First-principles data

At the LDA level, CuInNi2 in P4/mmm (remark: doubtful) shows an average vF of 4.240 10⁵ m/s.
At the LDA level, TiTe3 in P4/mmm (remark: doubtful) shows an average vF of 3.830 10⁵ m/s.
According to PBEsol, MgIn3 in Pm-3m (remark: doubtful) has an average vF of 12.70 10⁵ m/s.
At the rev-vdW-DF2 level, SnTi3 in Pm-3m (-1.2% (110) biaxial strain) (remark: doubtful) shows an average vF of 1.884 10⁵ m/s.
According to HSE06, rhombohedral Hg (remark: doubtful) has an average vF of 14.78 10⁵ m/s.
At the revTPSS level, Au2GaMg in Fm-3m (remark: doubtful) shows an average vF of 11.23 10⁵ m/s.
According to r2SCAN, HgV in P21/m has an average vF of 3.177 10⁵ m/s.
At the LDA level, HfPd in P4/nmm (+1.5% biaxial strain in the (110) plane) (remark: doubtful) shows an average vF of 2.431 10⁵ m/s.
According to WC, HfSc2Cu in P4/mmm (remark: doubtful) has an average vF of 2.699 10⁵ m/s.
According to MS1, CuPd in Pmmn (in the unit cell of PdAg) has an average vF of 3.720 10⁵ m/s.
According to PBEsol, AlBa2Zn in Imm2 has an average vF of 3.673 10⁵ m/s.
In the lab, AuTi (orthorhombic Pmma) shows an ordered moment of 0.15 μB (for Ti, neutron diffraction). At the LDA level, CsCl-type AuTi shows an average vF of 2.654 10⁵ m/s and a maximum local spin moment of 0.000 μ_B.